CuInNF in P3m1
functional: HSEsol
remark: doubtful: the step to a band edge, which was taken from another method's bands, may not hold here
calculated minimum vertical band gap: 1.263 eV

Ge₂S₅SbSc in P3m1
functional: PBE0
calculated minimum vertical band gap: 1.682 eV

rhombohedral LaAlO3 in R-3c, +1.5% uniaxial strain along [11-20]
functional: PBE0
calculated minimum vertical band gap: 5.992 eV
measured: unstrained LaAlO3 (R-3c): band gap = 5.6 eV (single crystal, optical measurement)

SeSnTeZn in P6̄m2
functional: PBE0
calculated minimum vertical band gap: 1.524 eV

Pb5S3Te2 in I4/mmm
functional: DFT (r2SCAN)
calculated minimum vertical band gap: 0.420 eV

MoSi₆W₂ in C222, ε_biax = +0.8% in the (100) plane
functional: r²SCANh
calculated minimum vertical band gap: 1.076 eV

GeN₈Si₅ in R3̄m
functional: PBE0@PBE
calculated minimum vertical band gap: 4.331 eV

MgSn2O5 in Cmcm, +1% uniaxial strain along [010]
functional: DFT (PBEsol)
calculated minimum vertical band gap: 2.059 eV

H₄MgSr in Cmc2₁, under 4 GPa
functional: HSE06@PBE
calculated minimum vertical band gap: 4.084 eV

Pb₂Se₆SnZr in Cm, +2.25% [100]/[010] shear strain
functional: WC
calculated minimum vertical band gap: 0.885 eV

MoO₆W, two-dimensional (2D) nanosheet, uniaxial ε = +2.4% along the shortest lattice translation
functional: DFT (PBEsol)
calculated minimum vertical band gap: 1.920 eV

O₆Sr₂TiZr in I4/m, under 8 GPa
functional: r²SCANh
calculated minimum vertical band gap: 4.088 eV

OP₂Si₂ in Cmc2₁, +2% biaxial (001) strain at constant perpendicular cell length
functional: hybrid DFT (HSE06)
calculated minimum vertical band gap: 2.708 eV

GeO₄Si in P4̄2₁m, ε_biax = +2.4% in the (001) plane
functional: HSE06@PBE
calculated minimum vertical band gap: 4.692 eV

SnSi4 in R-3m
functional: HSE03
remark: doubtful: the step to a band edge, which was taken from another method's bands, may not hold here
calculated minimum vertical band gap: 0.708 eV

GeMg₄O₈Si in F4̄3m, same cell size and shape as Mg₄SnSiO₈
functional: PBE0
calculated minimum vertical band gap: 5.994 eV